{"compound": "Ti3Ni2", "space_group": "P4/mmm", "system": "(110) surface, 8.4 Å film", "method": "r2SCAN+rVV10", "workfunction [eV]": 4.0}
{"compound": "(101) tetragonal Pd2Ti3 surface", "space_group": "P4/mmm, no. 123", "system": "5.6 Å thin film", "method": "PBEsol", "spin polarisation of the electronic states near the Fermi level [%]": 5.52, "maximum local spin moment [Bohr magnetons]": 0.895}
{"compound": "GdNbO4", "space_group": "C2/c", "method": "r2SCAN50", "calculated largest energy gap near the Fermi level [eV]": 8.412, "calculated HOMO-LUMO gap [eV]": 8.412, "maximum local spin moment [Bohr magnetons]": 6.976, "expt.": "band gap = 4.93 eV (monoclinic fergusonite, powder, UV-vis diffuse reflectance)"}
{"compound": "β-iron disilicide", "system": "Cd replacing Si (Cd_Si) (site 2 of 2), dopant: Cd, 6.25%", "method": "r2SCAN+rVV10", "net spin magnetic moment per cell [Bohr magnetons]": 2, "maximum local spin moment [Bohr magnetons]": 1.342}
{"compound": "YB", "space_group": "Cmcm", "system": "(100) surface, 3.5 Å film", "method": "HSE06", "remark": "doubtful", "mean density of states in a window of roughly ±0.2 eV centred on E_F [states/eV per atom]": 0.334}
{"compound": "orthorhombic AlInLa", "space_group": "Pnma, no. 62", "method": "PBEsol", "incompressibility [GPa]": 64}
{"compound": "willemite-II silicon nitride", "system": "C replacing N (C_N), 1 out of 16", "method": "PBEsol", "net spin magnetic moment per cell [Bohr magnetons]": 0.999, "maximum local spin moment [Bohr magnetons]": 0.337}
{"compound": "rhombohedral Sn2SrBaF12", "space_group": "R-3m, no. 166", "method": "HSE06", "remark": "doubtful: the cell and its end members may not have kept one structure", "mixing enthalpy with respect to R-3m BaSnF6 and R-3m SrSnF6 [meV atom⁻¹]": -0.151}
{"compound": "(10-10) hexagonal Cu6Ba2P3 surface", "space_group": "P-62m, no. 189", "system": "6.7 Å thin film", "method": "PBEsol", "mean density of states in a window of roughly ±0.2 eV centred on E_F [states/eV per atom]": 0.348}
{"compound": "rhombohedral gallium(II) sulfide (GaS)", "space_group": "R-3m, no. 166", "system": "Ni replacing Ga (Ni_Ga), 1 out of 14", "method": "HSE06", "calculated HOMO-LUMO gap [eV]": 0.955, "net spin magnetic moment per cell [Bohr magnetons]": 1, "maximum local spin moment [Bohr magnetons]": 1.018}
{"compound": "rhombohedral Al2MgSe4", "space_group": "R-3m, no. 166", "method": "HSE06+D3", "calculated VBM–CBM gap [eV]": 2.2}
{"compound": "tetragonal AlIn2Mg9", "space_group": "P4/mmm, no. 123", "system": "Ga replacing Mg (Ga_Mg) (site 1 of 4), 1 out of 36", "method": "r2SCAN+SOC", "mean density of states in a window of roughly ±0.4 eV centred on E_F [states/eV per atom]": 0.378}
{"compound": "CdHgZn5Te7", "space_group": "R3m", "system": "neutral Cd-on-Zn antisite (site 5 of 5), 42-atom cell", "method": "HSE06", "calculated largest energy gap near the Fermi level [eV]": 1.344, "calculated HOMO-LUMO gap [eV]": 1.344}
{"compound": "monoclinic Al2V5", "space_group": "C2/m, no. 12", "method": "PBEsol", "mean density of states in a window of roughly ±0.2 eV centred on E_F [states/eV per atom]": 1.191, "G_Hill [GPa]": 65.20, "E_VRH [GPa]": 173.0, "Hill-averaged Poisson ratio": 0.327, "longitudinal sound velocity v_l (polycrystalline) [km/s]": 6.868, "v_t (polycrystal) [km/s]": 3.482}
{"compound": "orthorhombic Ni5Fe3Ir6", "space_group": "Amm2, no. 38", "method": "PBEsol", "crystal density [g/cm3]": 15.65, "mean NN distance [Å]": 2.506, "a-axis length [Å]": 3.756, "unit cell dimension b [Å]": 3.758, "lattice parameter c [Å]": 24.27, "average bond length from Ni to its 12 closest atoms [Å]": 2.565}
{"compound": "tetragonal AlLaCa2N", "space_group": "P4/mmm, no. 123", "system": "neutral Ca-on-La antisite defect (Ca_La), 30-atom supercell", "method": "r2SCAN", "mean density of states in a window of roughly ±0.4 eV centred on E_F [states/eV per atom]": 0.694}
{"compound": "monoclinic silver carbonate", "system": "Au replacing Ag (Au_Ag), 1 out of 12", "method": "WC", "remark": "doubtful: it includes the strain energy of another functional's geometry", "substitution energy [eV]": 0.7}
{"compound": "rhombohedral gallium telluride (GaTe)", "space_group": "R-3m, no. 166", "system": "2D sheet, 3L", "method": "HSE06+D3", "ionization potential [eV]": 5.1, "expt.": "GaTe (C2/m): ionisation energy = 4.95 eV"}
{"compound": "monoclinic PtPdRb2O4", "space_group": "Pm, no. 6", "method": "AM05", "mean density of states in a window of roughly ±0.4 eV centred on E_F [states/eV per atom]": 0.710}
{"compound": "AlPt2", "system": "(100) thin film, thickness ~11 Å, Au replacing the outermost Pt atoms", "method": "rev-vdW-DF2", "mean density of states in a window of roughly ±0.2 eV centred on E_F [states/eV per atom]": 0.439}
{"compound": "cubic InNb3", "space_group": "Pm-3n, no. 223", "system": "Al replacing In (Al_In), 1 out of 8", "method": "HISS", "mean density of states in a window of roughly ±0.4 eV centred on E_F [states/eV per atom]": 0.992}
{"compound": "tetragonal WMoTi4P4", "space_group": "P4/m, no. 83", "method": "PBEsol", "volume per atom [A^3/atom]": 14}
{"compound": "orthorhombic strontium pyrotantalate (Sr2Ta2O7)", "space_group": "Cmcm, no. 63", "method": "r2SCAN", "a-axis length [Å]": 3.958, "unit cell dimension b [Å]": 27.32, "lattice parameter c [Å]": 5.702, "expt.": "a = 3.938, b = 27.199, c = 5.693 Å (on the paper's own axes)"}
{"compound": "(110) cubic GaInAgLa surface", "space_group": "F-43m, no. 216", "system": "5.0 Å thin film", "method": "PBEsol", "ionization potential [eV]": 3.4}
{"compound": "orthorhombic copper(II) tantalate (CuTa2O6)", "space_group": "Imm2, no. 44", "system": "Ag replacing Cu (Ag_Cu), 1 out of 4", "method": "PBE0", "remark": "doubtful: a missing or small moment may come from starting with too little spin, or none", "net spin magnetic moment per cell [Bohr magnetons]": 2}
{"compound": "orthorhombic CdCuCsS2", "space_group": "Cmme, no. 67", "method": "evGW0@r2SCAN", "calculated VBM–CBM gap [eV]": 3.4}
{"compound": "monoclinic InScCs2O4", "space_group": "P2/m, no. 10", "method": "r2SCAN", "m_e* [m0]": 0.48}
{"compound": "SnZn5Sc6", "system": "(010) thin film, around 7 Å thick, {110} surface in the parent cubic setting, substitutional Lu on the outermost Sc sites", "method": "HSE06", "mean density of states in a window of roughly ±0.2 eV centred on E_F [states/eV per atom]": 0.523}
{"compound": "rhombohedral Al7P5As2", "space_group": "R3m, no. 160", "system": "neutral As vacancy defect (Vac_As) (site 2 of 2), 56-atom supercell", "method": "HSE06", "remark": "doubtful", "calculated largest energy gap near the Fermi level [eV]": 0.839, "net spin magnetic moment per cell [Bohr magnetons]": 0.500, "maximum local spin moment [Bohr magnetons]": 0.055}
{"compound": "(010) monoclinic ordered PbS0.25Se0.75 surface", "space_group": "C2/m, no. 12", "system": "8.6 Å thin film", "method": "PET-MAD-S 1.6 (machine-learned potential)", "surface energy σ [J/m²]": 0.3}
{"compound": "(11-20) hexagonal InZnHf4C2 surface", "space_group": "P-6m2, no. 187", "system": "6.5 Å thin film", "method": "PBEsol", "mean density of states in a window of roughly ±0.2 eV centred on E_F [states/eV per atom]": 0.653}
{"compound": "(11-20) hexagonal PdSrTe surface", "space_group": "P-6m2, no. 187", "system": "4.6 Å thin film", "method": "r2SCAN+SOC", "electron affinity χ [eV]": 2.7}